We ran PET-OMAD-S (machine-learned potential) on tetragonal CsNaS (space group P4/nmm) and found that its V/N is 29.3 A^3/atom. In experiments on CsNaS (P4/nmm), the volume is 30.43 Å³/atom (diffraction).